Computed values

crystal, space group, system, observed, theory, remark, result
Sc3Pt2Au, P4/mmm, -, -, HISS, "doubtful: the average over energy may be far from the value at the Fermi level itself, and can even change the other way", DOS within ~0.4 eV of EF 0.407 states/eV per atom
Sr5AgZn4(110) surface, P4/mmm, thickness t = 5.4 Å, -, GGA-PBEsol, -, workfunction 2.58 eV
V5Mo4Rh(110) surface, P4/mmm, thickness t = 8.6 Å, -, r2SCAN+SOC, -, workfunction 4.68 eV
ordered Cd0.25Hg0.5Zn0.25Te, P-42m, "B incorporated on the Zn sublattice, substitution level 1/4", -, r2SCAN+SOC, doubtful: it includes the strain energy of another functional's geometry, ΔE_sub 3.15 eV
Au3Ag, Cmmm, "neutral Ag vacancy, 32-atom cell, Au-rich", -, r2SCAN+SOC, doubtful: it includes the strain energy of another functional's geometry, defect formation enthalpy ΔHf 0.51 eV
Co3Ga2Ge2(100) surface, Immm, thickness t = 5.8 Å, -, r²SCAN, -, DOS within ~0.2 eV of EF 0.874 states/eV per atom
Ir2NiGe4(110) surface, C2/m, thickness t = 10.1 Å, -, r²SCAN, -, theoretical electronic band gap 0.00 eV
MgAl2, Fddd, "Zn incorporated on the Al sublattice (next to 8 Al and 4 Mg), substitution level 1/16", -, r²SCAN, -, unit cell dimension a 5.867 Å; unit cell dimension b 5.867 Å; unit-cell edge length c 24.78 Å; average bond length at the dopant site (12 nearest neighbors) 2.906 Å; ΔV_atom/V_atom -0.384 %
BaIrAlO6, P312, -, -, GGA-PBEsol, -, bulk modulus K 96 GPa
MnCo2InN, P2/m, -, -, HSE, "not the ground state; doubtful: the cells may be in different spin or electronic states, so their differences needn't come from the stated change", DOS within ~0.4 eV of EF 0.193 states/eV per atom; spin polarization near EF 2.54 %
Pt5Ge(110) surface, C2/m, thickness t = 13.4 Å, -, HSE, -, workfunction 5.44 eV
In2S2Se, C2/c, -, -, r²SCAN, -, formation energy -0.72 eV atom⁻¹
MgMn2Rh3, P4/mmm, "neutral Rh vacancy (14-fold site), 24-atom cell", -, PBEsol+DMFT, -, highest long-lived on-site d-electron moment in the paramagnetic (PM) phase 3.870 μB; largest equal-time local magnetic moment of any d shell 3.989 μB
Cu2ZrTe3, C2/m, -, -, HSE12s, -, theoretical smallest direct gap 0.604 eV
hexagonal zinc indium sulfide, P-3m1, -, "ZnIn2S4 (layered): band gap 2.96 eV (77 K, E perpendicular to c, reflectivity)", HSE06+D3(BJ), -, theoretical largest eigenvalue gap in the neighborhood of the Fermi level 1.106 eV; theoretical energy gap between occupied and unoccupied states 1.106 eV
CdSiP2 (cadmium silicon phosphide), I-42d, -, band gap 2.2 eV, DD-r2SCANH, -, theoretical largest eigenvalue gap in the neighborhood of the Fermi level 2.094 eV; theoretical energy gap between occupied and unoccupied states 2.094 eV
Ca2CuO3, Immm, "Y substituting for Ca, 10% Y", -, HSE, -, DOS within ~0.4 eV of EF 0.125 states/eV per atom
Sn2S3Se, P3m1, "Sb substituting for Sn (next to 6 S), 1 in 8", -, r2SCAN+rVV10, doubtful: it includes the strain energy of another functional's geometry, ΔE_sub 1.23 eV
Ga3Al2SbN3As3(10-10) surface, P31m, thickness t = 10.3 Å, -, GGA-PBEsol, -, E_surf 0.05 J/m²
Pd7AlGe2, I4/mmm, -, -, PET-MAD-S 1.6 (machine-learned potential), -, min. optical phonon freq. at Γ (imag. as negative) 76.56 cm^-1
Sr2Ir, -, "(110)-oriented film, ≈8 Å thick, Ir → Pt substitution at the outermost Ir sites", -, GGA-PBEsol, -, mean nearest-neighbour distance 3.050 Å; thickness between the outermost atoms 5.151 Å; distance from a substituent to the closest unsubstituted atom of the slab 3.009 Å
Nb3WAl2C2, P3m1, "B incorporated on the C sublattice (next to 6 Nb), substitution level 1/8", -, rev-vdW-DF2, -, DOS within ~0.4 eV of EF 0.379 states/eV per atom
SrPt4B, P6/mmm, "neutral Pt vacancy (13-fold site), 36 atoms/cell", -, MS1, -, DOS within ~0.4 eV of EF 0.488 states/eV per atom
IrBiSe, P213, -, -, HSE, -, theoretical electronic band gap 1.22 eV